Computed values

According to LDA, HfFe6Ge6-type Sn₆Mn₆Lu has an atomic volume of 16.3 Å3/atom.
According to MACE-MPA-0 (machine-learned potential), Ga₅NiLu₃ (space group P-62m, hexagonal) has an atomic volume of 18.4 Å3/atom.
According to PET-OMat-S (machine-learned potential), Ag5NI2 (space group R-3m) has an atomic volume of 23.3 Å3/atom.
According to PBEsol, Ir₃W (space group Pm-3m, cubic) has an atomic volume of 14.4 Å3/atom. Experiment gives Ir3W (P63/mmc) a volume of 14.35 Å³/atom (diffraction).
According to MACE-MPA-0 (machine-learned potential), NdLaNa₂O₄ (space group I-4m2, tetragonal) has an atomic volume of 16.2 Å3/atom.
According to PBEsol, NbTiN₂ (space group C2/m, monoclinic) (-1% (001) biaxial strain) has an atomic volume of 9.8 Å3/atom.
According to SCAN, SnSiGe₂ (space group R3m, rhombohedral) (+3% (0001) biaxial strain) has an atomic volume of 26.1 Å3/atom.
At the PBE level, MnCr₄Sc (space group P-3m1, trigonal) shows an atomic volume of 13.5 Å3/atom.
According to r2SCAN, NbHf₃O₈ (space group P-4m2, tetragonal) (at 6 GPa) has an atomic volume of 10.5 Å3/atom.
At the PBEsol level, BiNaF₆ (space group R-3, rhombohedral) shows an atomic volume of 16.5 Å3/atom. Measurements on it find a volume of 16.36 Å³/atom (diffraction).
According to PBEsol, Au₄Ni₃ (space group Cm, monoclinic) (spins antiparallel between neighbouring (010) planes) (remark: doubtful: a label or description may not fit the structure that was computed) has an atomic volume of 14.2 Å3/atom.
At the PBEsol level, GaIr₃ (space group Pm-3m, cubic) shows an atomic volume of 14.1 Å3/atom.
According to PET-OMat-S (machine-learned potential), NbCa₃O₄ (space group Pm-3m, cubic) has an atomic volume of 13.4 Å3/atom.
According to SCAN, W₂MoTa (space group Pmmm, orthorhombic) has an atomic volume of 16.0 Å3/atom.
According to AM05, CdPd₂Ca (space group Fm-3m, cubic) has an atomic volume of 18.4 Å3/atom.
According to PBE, Sn₃CdPb₂Te₆ (space group P4/mmm, tetragonal) (uniaxially strained by -0.5% along [110]) has an atomic volume of 33.2 Å3/atom.
At the PBEsol level, 14H-SiC (space group P3m1) (-1.6% biaxial strain in the (0001) plane) shows an atomic volume of 10.1 Å3/atom. Measurements on unstrained SiC (P3m1) find a volume of 10.35 Å³/atom (diffraction).
At the rev-vdW-DF2 level, W3MoS5Se3 (space group Pm) (at 6 GPa) shows an atomic volume of 17.4 Å3/atom.
According to revTPSS, C15 CaPd2 (space group Fd-3m) (at 4 GPa) has an atomic volume of 17.9 Å3/atom.
According to SevenNet-0 (machine-learned potential), zinc-blende GaN (space group F-43m) (at 6 GPa) has an atomic volume of 11.4 Å3/atom. In experiments on GaN (P63mc) at ambient pressure, the volume is 11.52 Å³/atom (diffraction).
According to PET-MAD-S 1.6 (machine-learned potential), Al₃Rh (space group Pm-3m, cubic) has an atomic volume of 14.0 Å3/atom.
According to PET-OMat-S (machine-learned potential), GaMn₆Ge (space group P4/mmm, tetragonal) has an atomic volume of 12.2 Å3/atom.
At the PET-OMat-S (machine-learned potential) level, TaNb3As2Bi2 (space group Cm) (-4.5% biaxial strain in the (010) plane) shows an atomic volume of 19.7 Å3/atom.
According to PBE+U, VMn₅Co₂O₁₂ (space group C2/m, monoclinic) has an atomic volume of 10.2 Å3/atom.
At the rev-vdW-DF2 level, Ge4SSeTe2 (space group Pm) shows an atomic volume of 25.1 Å3/atom.
At the WC level, ZrO2 (space group P42/nmc) shows an atomic volume of 11.1 Å3/atom. As measured, it has a volume of 11.16 Å³/atom (diffraction).
According to PBE+D3(BJ), AlAsS2Se2 (space group P-4) (-1% uniaxial strain along [110]) has an atomic volume of 26.0 Å3/atom.
According to PET-OMat-S (machine-learned potential), Al₅Ir (space group R-3c, rhombohedral) (+0.8% (0001) biaxial strain) has an atomic volume of 15.3 Å3/atom.
At the r²SCAN+rVV10 level, MoNbSe₄ (space group Pmma, orthorhombic) (at 2 GPa) shows an atomic volume of 20.5 Å3/atom.
At the r2SCAN level, rhombohedral AlF₃ shows an atomic volume of 10.7 Å3/atom. Measurements on it find a volume of 10.92 Å³/atom (diffraction).
According to AM05, Y₂OTe₂ (space group P-6m2, hexagonal) (uniaxially strained by +1% along [0001]) has an atomic volume of 27.1 Å3/atom.
According to PBE+D3(BJ), YOI (space group P4/nmm, tetragonal) has an atomic volume of 23.2 Å3/atom.